Calculated properties

In experiments on BaGe2 (I41/amd), the volume is 27.76 Å³/atom (diffraction). We ran SevenNet-0 (machine-learned potential) on BaGe2 (P-3m1) and found that its V/N is 28.9 Å3/atom.
We ran r²SCAN+SOC on Hf<sub>2</sub>W (I4/mmm, #139) and found that its V/N is 19.9 Å3/atom.
In experiments on CuAsSe (Pbcn), the volume is 21.29 Å³/atom (diffraction). We ran PBEsol on CuAsSe (P-3m1) and found that its V/N is 21.1 Å3/atom.
We ran PET-OMat-S (machine-learned potential) on MoMn<sub>2</sub>Pt (P4/mmm, #123) and found that its V/N is 13.8 Å3/atom.
We ran PET-OMAD-S (machine-learned potential) on CaYS<sub>2</sub> (P4/mmm, #123) and found that its V/N is 21.0 Å3/atom.
We ran HISS on NiCuN (P4/nmm, #129) (pressure: 12 GPa) (remark: doubtful: it relaxed to a cell whose proportions differ from the given one's by over 8%) and found that its V/N is 9.2 Å3/atom.
When Na<sub>2</sub>YKI<sub>5</sub>Br (P1, #1) is calculated with PBEsol, the V/N is 40.0 Å3/atom.
We ran MACE-MPA-0 (machine-learned potential) on MoIn4 (Im-3m) and found that its V/N is 25.6 Å3/atom.
We ran HSE06 on CuBiZrS<sub>4</sub> (Imma, #74) (pressure: 1 GPa) and found that its V/N is 22.2 Å3/atom.
We ran PBEsol on Mg<sub>2</sub>Mn<sub>2</sub>SiGe (Imma, #74) (remark: not the ground state) and found that its V/N is 15.4 Å3/atom.
We ran TPSS on CdAlAsSe (R3m, #160) and found that its V/N is 25.9 Å3/atom.
We ran r²SCAN on In<sub>2</sub>Ga<sub>2</sub>N<sub>3</sub>As (Pmm2, #25) ((010) in-plane biaxial strain of +1.2%) and found that its V/N is 16.1 Å3/atom.
When Co<sub>4</sub>AlIn<sub>2</sub>Ge (Pmmm, #47) is calculated with GAM, the V/N is 13.7 Å3/atom.
When Al1 Ga1 In2 Sb4 (Cm, no. 8) is calculated with SevenNet-0 (machine-learned potential), the V/N is 33.3 Å3/atom.
We ran AM05 on Ag<sub>2</sub>Cu (P6<sub>3</sub>/mmc, #194) and found that its V/N is 15.0 Å3/atom.
We ran PBEsol on CsLi2ScBr6 (R-3) and found that its V/N is 33.0 Å3/atom.